According to DFT-HSE06, scrutinyite-type SnO2 has a calculated bandgap of 3.2 eV. When SnO2 (Pbcn) is measured, the band gap is 3.74 eV (film, optical transmission).